Mg2SeTe (R-3m); PBEsol; hole mass (harmonic mean over directions): 0.297 m_e; shear modulus (Hill average): 37.42 GPa; Young's modulus (Hill average): 92.12 GPa; elastic constant C11: 106.1 GPa; elastic constant C12: 31.86 GPa
NbRh2Al3 (P4/mmm), -1% biaxial strain in the (001) plane; r2SCAN; lattice constant a: 2.919 Å; lattice constant c: 10.01 Å; density: 7.391 g/cm³; mean distance to the nearest neighbour: 2.606 Å; shortest distance from Al to its first shell of neighbours: 2.553 Å; longest distance from Al to its first shell of neighbours: 3.029 Å
Ba3SrTa2Se9 (P-3m1); r2SCAN; calculated smallest direct gap: 0.538 eV
YTi2InC (P4/mmm); rev-vdW-DF2; volume: 18 Å³ per atom
LaYS2 (P4/mmm); r2SCAN; lattice constant a: 4.050 Å; lattice constant c: 5.716 Å; density: 5.170 g/cm³; mean distance to the nearest neighbour: 2.858 Å
In4BiSb3 (P-43m), +2.4% uniaxial strain along [001]; r2SCAN; lowest optical phonon at the zone centre (negative if imaginary): 33.95 cm⁻¹
Ba6Se3Te2S (C2/m); WC; hole mass (harmonic mean over directions): 0.376 m_e
CuC2N2S2 (C2/m); r²SCAN+rVV10; volume: 16 Å³ per atom [measured: CuC2N2S2 (P-1): volume 17.25 Å³/atom (300 K, diffraction)]
InGaAl4N2As4 (Cm); PET-OMat-S (machine-learned potential); bulk modulus: 75 GPa
Sr3STe2 (I4/mmm); PET-OMat-S (machine-learned potential); formation energy: -1.8 eV per atom
Cd2GeSe4 (I-4); RS-DDH; calculated smallest direct gap: 1.960 eV
SrBi2HfO6 (R3); HSE06 (remark: without LO-TO splitting); highest zone-center phonon frequency: 643 cm⁻¹